First-principles data

According to PBE, Ti$_{3}$Hf$_{2}$O$_{10}$ in #166 (at 5 gigapascals) has a calculated E$_{g}$^dir of 1.620 eV.

According to GW (G0W0 from PBE), zinc-blende CuCl (+2% uniaxial deformation along [001]) has a calculated E$_{g}$^dir of 1.673 eV. Experimentally, unstrained CuCl (F-43m) has a band gap of 3.4 eV.